Simulation summary

HSE06 gives the NiAu(001) surface (P4/nmm) (20.8 Å film) a calculated band gap E_g of 0.00 eV.
PBE0 gives As substituting for P (site 5 of 5) in Ba2P7Br (P21/m) (1 in 28) a calculated max. energy gap near E_F of 3.084 eV and a calculated E_LUMO − E_HOMO of 3.084 eV.
PBEsol predicts that InAl2GaBP5 (Cm) has a mean separation ⟨d⟩ between gallium and its 4 closest neighbors of 2.340 Å and a mean separation ⟨d⟩ between aluminum and its 4 closest neighbors of 2.344 Å.
r2SCAN predicts that the Zr_Hf defect (site 1 of 3) in Hf5C4N (C2/m) (1 in 15) has a cell parameter a of 5.658 Å, a unit-cell edge length b of 16.36 Å, a cell parameter along the c axis of 3.272 Å, an average distance from the impurity site to the 6 nearest atoms of 2.319 Å and a change in average atomic volume of 0.289 %.
WC gives the (010) surface of La5YIn6 (Immm) (7.7 Å film) a calculated band gap E_g of 0.00 eV.
BEEF-vdW gives the NbRhCoGa(110) surface (F-43m) (6.4 Å film) an electronic DOS in a window of about ±0.2 eV centered on the Fermi energy of 0.785 states/eV per atom and a largest on-site spin moment of 0.002 μ_B.
In experiments on CeSb (Fm-3m), the saturation moment per atom is 1 μB (field-aligned paramagnetic phase above the 1/3 plateau, single crystal, SQUID magnetometry). PBEsol+SOC predicts that CeSb (Fm-3m) has a magnetic moment of 0.35 μ_B/atom.
r2SCAN predicts that the Cr_Fe defect (12-fold site) in Fe6Ga2N (P4/mmm) (1 in 24) (remark: doubtful) has a cell parameter a of 3.772 Å, a cell parameter along the c axis of 7.404 Å, an average distance from the impurity site to the 12 nearest atoms of 2.623 Å and a change in average atomic volume of 0.278 %.
HSE06 gives the (11-20) surface of BaAlSnH (P3m1) (6.9 Å film) an ionization energy of 4.04 eV.
r2SCAN gives the (110) surface of RuIrCu (P4/nmm) (7.6 Å film) a WF of 5.05 eV.
HSE12 gives the cadmium oxide(0001) surface (P63/mmc) (4.7 Å film) (remark: doubtful: this k-mesh is coarse for a metal) an electron affinity of 3.97 eV.
r2SCAN predicts that the CaRhBi(100) surface (Pnma) (10.9 Å film) has a WF of 3.98 eV.
r2SCAN gives ZrNi5As (P4/mmm) a cell parameter a of 3.733 Å and a cell parameter along the c axis of 6.559 Å.
BEEF-vdW gives the (110) surface of Zr5TaZn4 (P4/mmm) (4.7 Å film) (remark: doubtful) an electronic DOS in a window of about ±0.2 eV centered on the Fermi energy of 1.301 states/eV per atom.
PBEsol predicts that a neutral Sb vacancy (next to 4 Al) in In3Al5P6Sb2 (Cm) (48-atom cell) (remark: doubtful: it relaxed to a cell whose proportions differ from the given one's by over 8%) has an electronic DOS in a window of about ±0.4 eV centered on the Fermi energy of 0.090 states/eV per atom.
LDA+U gives NiC2N2SeS (Cm) a largest on-site spin moment of 1.402 μ_B.